According to PET-OMat-S (machine-learned potential), Al2NP (P3m1) has a min. optical phonon freq. at Γ (imag. as negative) of 58.06 cm⁻¹.
At the PBE level, Al4As3P (Amm2) (+2.25% biaxial (001) strain at constant perpendicular cell length) shows an average distance from each atom to its closest neighbor of 2.474 angstrom, a minimum first-shell coordination distance d_min of Al of 2.446 angstrom and a distance from Al to its farthest first-shell neighbor of 2.525 angstrom.
At the r2SCAN level, K2HfMoS6 (potassium hafnium molybdenum sulfide) (P4/mmm) (under 6 GPa pressure) shows a unit cell dimension a of 4.770 angstrom, a unit-cell edge length c of 9.489 angstrom, a theoretical density of 4.192 g/cm^3, an average distance from each atom to its closest neighbor of 2.550 angstrom and a mean bond length between the Hf site and its 6 nearest neighbours of 2.407 angstrom.
According to revPBE, face-centered cubic Nb (remark: doubtful: it includes the strain energy of another functional's geometry) has an energy relative to bcc of 315.1 meV per atom.
According to WC, intermetallic NbMn (Cmmm) has a total density of states (TDOS) at E_F of 1.174 states/eV per atom, a mean Fermi speed of 3.768 10⁵ m/s, a spin polarization around the Fermi energy of 41.97 % and a largest single-site spin moment (m_max) of 0.943 μB.
At the PBE level, orthorhombic PtSi ([100] axis strained uniaxially by +2%) shows a DOS near E_F (about ±0.2 eV) of 0.256 states/eV per atom, a strain energy per atom of 3.209 meV per atom and a longitudinal stress in uniaxial tension (+) or compression (−) of 3.364 GPa.
At the LDA level, intermetallic HfNi2 (Fd-3m) (using the HfZn2 cell parameters) shows a DOS near E_F (about ±0.2 eV) of 0.680 states/eV per atom and a largest single-site spin moment (m_max) of 0.000 μB.
At the PBE level, Pb3S2Se (Cmmm) shows a directional harmonic mean hole mass ⟨1/m_h*⟩⁻¹ of 0.137 m₀.
At the LDA level, tetragonal O3PbTi shows a directional harmonic mean hole mass ⟨1/m_h*⟩⁻¹ of 0.428 m₀.
At the PET-OMat-S+D3(BJ) (machine-learned potential) level, InGa2Al3Sb6 (Pm) shows a mean atomic volume of 29.9 Å³/atom.
At the PBE level, TcO3 (technetium oxide) (Pm-3m) shows a ν_H of 0.269, a v_L (polycrystal) of 9.011 km s⁻¹, a polycrystalline shear wave velocity of 5.062 km s⁻¹ and a Debye characteristic temperature from elastic data of 708.0 K.
According to r2SCAN+D4, low quartz (O2Si) (-1% isotropic strain within the (0001) plane) has a calculated direct band gap of 6.817 eV. When unstrained O2Si (P42/mnm) is measured, the optical gap is 8.75 eV (single crystal, 290 K, optical absorption threshold).
At the rVV10 level, CsCl-type AuCd shows a mean atomic volume of 19.8 Å³/atom. In experiments on it, the volume is 18.30 Å³/atom (diffraction).
At the PBE level, AlNbO8Si2 (I-4m2) shows a directional harmonic mean hole mass ⟨1/m_h*⟩⁻¹ of 1.956 m₀.
At the PBEsol level, intermetallic RuFeAl2 (P4/mmm) (under 2 GPa pressure) shows a DOS near E_F (about ±0.2 eV) of 0.931 states/eV per atom, a mean Fermi speed of 3.503 10⁵ m/s and a spin polarization around the Fermi energy of -46.56 %.
At the PBE level, W3CoB3 (tungsten cobalt boride) (Cmcm) shows a mean atomic volume of 10.4 Å³/atom. Measurements on it find a volume of 10.24 Å³/atom (diffraction).
According to PBEsol, Ge5NbSiW2 (Cm) has a DOS near E_F (about ±0.2 eV) of 0.315 states/eV per atom.
According to HSE06, BiVSe4 (bismuth vanadium selenide) (P-6m2) (+1.5% isotropic strain within the (0001) plane) has a largest single-site spin moment (m_max) of 1.441 μB.
At the PBEsol level, WAl3N2 (Imm2) shows a min. optical phonon freq. at Γ (imag. as negative) of -118.4 cm⁻¹.
At the PET-OMAD-S (machine-learned potential) level, Li8OS3 (Pm-3m) (+1.5% isotropic strain within the (001) plane) shows a mean atomic volume of 13.5 Å³/atom.
At the PET-OMat-S (machine-learned potential) level, GaNbC2 (gallium niobium carbide) (P63mc) shows an enthalpy of formation of 0.34 eV/atom.
According to LDA, intermetallic MnFe3 (C2/m) has a magnetization M of 0.00 μB per atom.
At the PBE level, Pb2ZrVS6 (lead zirconium vanadium sulfide) (P-3m1) shows a magnetization M of 0.07 μB per atom.
According to PET-OMat-S (machine-learned potential), LaNdH6 (lanthanum neodymium hydride) (R-3m) ([11-20] axis strained uniaxially by -2%) has a strain energy per atom of 0.460 meV per atom and a longitudinal stress in uniaxial tension (+) or compression (−) of -0.726 GPa.